First-principles data

Q: What does HSE06 give for Mg4BeSe3Te2 (space group #44)?
A: The calculated minimum direct band gap is 2.811 eV.

Task: estimate the HSE06 result for AlBN2 (space group #160) (at p = 10 GPa).
Answer: calculated minimum direct band gap 5.196 eV

Q: What does r²SCAN0 give for Ag3Na3Sb2 (space group #166)?
A: The calculated minimum direct band gap is 1.917 eV.

Q: What does HSE06 give for ZnBa4O5 (space group #79)?
A: The calculated minimum direct band gap is 3.784 eV and the harmonic mean of the directional hole effective masses is 1.420 m₀.

Task: estimate the HSE06 result for Ge3S5Se (space group Cm) (+2% biaxial strain in the (001) plane).
Answer: calculated minimum direct band gap 1.011 eV

Q: What does PBEsol give for TaLiSe2 (space group #187)?
A: The calculated minimum direct band gap is 1.526 eV.

Task: estimate the vdW-DF-C09 result for scheelite-type MoCaO4 ((110) biaxial strain, ε = +0.5%).
Answer: calculated minimum direct band gap 3.148 eV
In experiments on unstrained MoCaO4 (I41/a), the band gap is 3.87 eV (powder, optical band gap).

Task: estimate the vdW-DF2 result for NaLiMgSe2 (space group P3m1) (on the lattice of NaLiMgS2).
Answer: calculated minimum direct band gap 2.553 eV

Task: estimate the PBEsol result for CsKPbF6 (space group P3m1) (-3% biaxial strain in the (0001) plane, other dimensions held).
Answer: calculated minimum direct band gap 3.699 eV

Q: What does HSE06 give for AuInI2 (space group #12)?
A: The calculated minimum direct band gap is 1.985 eV.

Q: What does HLE16 give for BaB2GeO6 (space group #148)?
A: The calculated minimum direct band gap is 5.052 eV.

Q: What does B3LYP give for CdAl2O4 (space group P-42m)?
A: The calculated minimum direct band gap is 4.393 eV, the Hill shear modulus is 45.85 GPa, the polycrystalline Young's modulus (Hill) is 120.9 GPa, the single-crystal elastic constant C11 is 146.6 GPa, the single-crystal elastic constant C12 is 107.5 GPa and the single-crystal elastic constant C13 is 77.44 GPa.

Task: estimate the B1WC result for ScInN2 (space group P4/nmm).
Answer: calculated minimum direct band gap 1.675 eV

Q: What does M06-HF give for GaPO4 (space group C2221)?
A: The calculated minimum direct band gap is 14.07 eV.
In experiments on GaPO4 (P3121), the band gap is 7.1 eV.

Task: estimate the DD-r²SCANH result for CuKO2 (space group #63).
Answer: calculated minimum direct band gap 4.635 eV

Q: What does HSE06 give for BaMoSe4 (space group I41/a)?
A: The calculated minimum direct band gap is 1.277 eV.